How well do first-principles methods describe C49 HfGe2?

Volume: calculated: HSE 17.8 Å³/atom; GGA-PBE 18.15 Å³/atom; vdW-DF3-opt1 17.49 Å³/atom; SevenNet-0 (machine-learned potential) 18.17 Å³/atom; r2SCAN+rVV10 17.6 Å³/atom; optB88-vdW 18.64 Å³/atom; CHGNet 0.3.0 (machine-learned potential) 18.2 Å³/atom; vdW-DF3-opt2 17.63 Å³/atom; r²SCAN 17.79 Å³/atom; GGA-PBEsol 17.46 Å³/atom; r2SCAN+SOC 17.77 Å³/atom; HSEsol+SOC 17.3 Å³/atom; OFR2 17.49 Å³/atom; DFT-LDA 16.99 Å³/atom | experiment: 18.03 Å³/atom (diffraction)
Band gap: calculated: optB86b-vdW 0.00 eV; HISS 0.00 eV; GGA-PBE 0.00 eV; GGA-PBEsol 0.00 eV; r2SCAN+rVV10 0.00 eV; rMS-RPBEl 0.00 eV; vdW-DF3-opt2 0.00 eV; r2SCAN+SOC 0.00 eV; HSE03+SOC 0.00 eV; v2-sregTM 0.00 eV; HSEsol+SOC 0.00 eV; HSE 0.00 eV; r²SCAN 0.00 eV; DFT-LDA 0.00 eV | experiment: 0 eV (a metal, no gap)
Resistivity at 300 K: calculated: PBEsol with spin–orbit coupling 31 μΩ cm; the Boltzmann equation for a metal (on r2SCAN's electron-phonon coupling, with PBEsol's spin-orbit correction) 29.16 μΩ cm; r²SCAN 25.78 μΩ cm | experiment: 170 μΩ cm (polycrystal, 293 K, four-probe); 58.7 μΩ cm